## Fe (No. 225)
EAM (force field) results
bulk modulus K: 101 GPa
observed: Fe (phase not stated): bulk modulus 168 GPa (single crystal, 77 K, from single-crystal elastic constants)

## tetragonal TiH2
DFT (PBEsol) results
bulk modulus K: 151 GPa
observed: bulk modulus 142 GPa (powder, synchrotron X-ray diffraction to 90 GPa)

## ZrMoN2 (P-3m1)
DFT-LDA results
bulk modulus K: 316 GPa

## ScTi3N4 (scandium titanium nitride) (No. 221)
DFT (PBEsol) results
bulk modulus K: 275 GPa

## HfSi2 (hafnium silicide) (No. 70)
MACE-MPA-0 (machine-learned potential) results
bulk modulus K: 144 GPa

## La3InC (Pm-3m)
PET-MAD-S 1.6 (machine-learned potential) results
bulk modulus K: 70 GPa

## NiO (nickel oxide) (No. 131)
DFT (PBEsol) results
bulk modulus K: 211 GPa
observed: NiO (Fm-3m): bulk modulus 205 GPa

## Co3Ni3Sn4S4 (cobalt nickel tin sulfide) (No. 8)
PET-OMat-S (machine-learned potential) results
bulk modulus K: 85 GPa

## CaSrZr2O6 (calcium strontium zirconium oxide) (No. 123)
rigid-ion Morse (force field) results
bulk modulus K: 184 GPa

## PbGe3 (lead germanide) (No. 63)
PET-OMat-S (machine-learned potential) results
bulk modulus K: 45 GPa

## fluorite-type PtAl2 (Fm-3m)
DFT (PBE) results
bulk modulus K: 129 GPa

## NaAlSi (sodium aluminum silicide) (No. 129)
r2SCAN meta-GGA results
bulk modulus K: 44 GPa

## Sn2Pb2SeTe3 (No. 47)
MACE-MPA-0 (machine-learned potential) results
bulk modulus K: 39 GPa

## AuGaAl intermetallic (No. 216), with the lattice vectors of CuGaAl
r2SCAN meta-GGA results
bulk modulus K: 230 GPa

## zincblende BiGa
PBEsol+D3 results
bulk modulus K: 46 GPa

## cubic ZnSe
r2SCAN meta-GGA results
bulk modulus K: 65 GPa
observed: bulk modulus 62.4 GPa